DFT results

[MACE-MPA-0+D3(BJ) (machine-learned potential)] Mo2SSeTe2 (space group No. 156), neutral Te_S, 24-atom cell, chemical potentials of the pure elements: defect formation energy = 0.87 eV
[PET-OMat-S+D3(BJ) (machine-learned potential)] orthorhombic MgSiN2 (space group No. 33), neutral V_N (site 1 of 2), 32-atom cell, chemical potentials of the pure elements: defect formation energy = 4.82 eV
[revPBE] PdSn4 (space group Ccce), (001) surface, 9.8 Å film: surface energy = 0.57 J/m²
[SevenNet-0 (machine-learned potential)] PtCoO2 (space group R-3m): volume = 10.6 Å³ per atom
[HSE06@PBE] zinc-blende BN: calculated band gap = 5.87 eV [expt.: band gap = 6.4 eV (zincblende, 300 K)]
[PET-OMat-S (machine-learned potential)] Li4WO4 (space group I4/m): volume = 10.7 Å³ per atom
[DFT (LDA)] Fe2Co3Al (space group No. 123): net moment = 1.64 μB per atom
[HSE06@PBE] Re3S4Cl (space group No. 2), two-dimensional structure, 1L: electron affinity = 4.99 eV
[DFT-r2SCAN] Mg6CuSb (space group No. 38), neutral V_Cu, 32-atom cell, chemical potentials of the pure elements: defect formation energy = 0.28 eV
[DFT (LDA)] (100)-oriented MnP surface (space group No. 62), 7.7 Å thick layer: density of states within about 0.2 eV of the Fermi level = 0.763 states/eV per atom, spin polarisation near the Fermi level = -9.96 %, largest spin moment on one atom = 2.595 μB
[B3LYP] Ga2In2AsPSb2 (space group No. 6) (remark: doubtful: it includes the strain energy of another functional's geometry): energy of mixing from GaInAsSb and GaInPSb in the P3m1 structure = 2.457 meV/atom
[DFT-r2SCAN] monoclinic ZrO2 (space group P21/c): volume = 11.8 Å³ per atom [expt.: volume = 11.88 Å³/atom (diffraction)]
[PBE0@PBE] GaAlN2 (space group No. 156), In_Ga, on 1 of 9 sublattice sites: calculated widest gap near the Fermi level = 4.341 eV, calculated gap between filled and empty levels = 4.341 eV
[DFT (LDA)] rock-salt ZrN (space group Fm-3m), (001) surface, 11.4 Å film (remark: doubtful: it includes the strain energy of another functional's geometry): surface energy = 1.84 J/m²
[revPBE+D3(BJ)] BiSbSeTe2 (space group No. 160), two-dimensional structure, N = 2 layers: calculated band gap = 0.45 eV
[HSE06@PBE] MgCd2S3 (space group Pmn21): calculated smallest direct gap = 2.458 eV
[DFT-PBE] (11-20)-oriented SnSi3C2Ge2 surface (space group No. 156), 7.3 Å thick layer: mean distance to the nearest neighbour = 2.024 Å, distance between the film's outermost nuclei = 6.859 Å, shortest distance between two atoms = 1.806 Å
[LAK] A15 Cr3Si: density of states within about 0.4 eV of the Fermi level = 0.633 states/eV per atom
[MS2] (001)-oriented rock-salt ScBi surface (space group No. 225), 5.9 Å thick layer (remark: doubtful): density of states within about 0.2 eV of the Fermi level = 0.155 states/eV per atom
[DFT-PBEsol] V2SbTeS (space group No. 11): volume = 18.9 Å³ per atom
[DFT-PBE] AgI (space group No. 119), Se_I, 1-in-16 doping, with +3% equibiaxial strain parallel to (001): lattice constant a = 4.827 Å, lattice constant c = 6.185 Å, mean distance from the doped site to its 4 nearest neighbours = 2.569 Å, change in volume per atom = -2.039 %
[DFT-PBEsol] NaSi2N3 (space group Cm), neutral N vacancy (5-fold site), 36-atom cell (remark: doubtful: it relaxed to a cell whose proportions differ from the given one's by over 8%): net spin moment of the cell = 0.999 μB, largest spin moment on one atom = 0.169 μB
[SevenNet-l3i5 (machine-learned potential)] Ta2O5 (space group Cmmm), neutral Ta vacancy, 28-atom cell, Ta-rich: defect formation energy = 13.01 eV
[DFT-PBEsol] B1 TiC, B_C, on 1 of 27 sublattice sites (remark: doubtful: it includes the strain energy of another functional's geometry): substitution energy = 1.07 eV
[DFT-PBEsol] CsTlClI (space group No. 99), neutral V_I, calculated in a cell of 32 atoms: mean outward shift of the defect site's first shell of neighbours = -0.105 Å, largest shift of a host atom = 0.137 Å
[DFT-PBEsol] Pb5Se4Te (space group No. 12): lattice constant a = 14.44 Å, lattice constant b = 4.356 Å, lattice constant c = 10.67 Å, density = 8.409 g/cm³, mean distance to the nearest neighbour = 3.049 Å, β of the conventional cell = 119.5 °
[DFT-PBE] CuS2 (space group No. 58): density of states within about 0.4 eV of the Fermi level = 0.437 states/eV per atom
[DFT (LDA)] (010)-oriented Nb2VSn surface (space group No. 40), 11.0 Å thick layer: density of states within about 0.2 eV of the Fermi level = 1.172 states/eV per atom
[DFT-HSE06] Sn3Si8Ge (space group No. 157): calculated widest gap near the Fermi level = 0.390 eV, calculated gap between filled and empty levels = 0.390 eV
[DFT (LDA)] In6AlPAs6 (space group No. 1), neutral V_In (site 5 of 6), 28-atom cell, chemical potentials of the pure elements (remark: doubtful: it includes the strain energy of another functional's geometry): defect formation energy = 3.72 eV
[DFT-r2SCAN] Al4In2P3As3 (space group Cm): volume = 23.3 Å³ per atom
[PBE+D3(BJ)] TiSn2S6 (space group C2/m), sheet, 2 layers: calculated band gap = 0.53 eV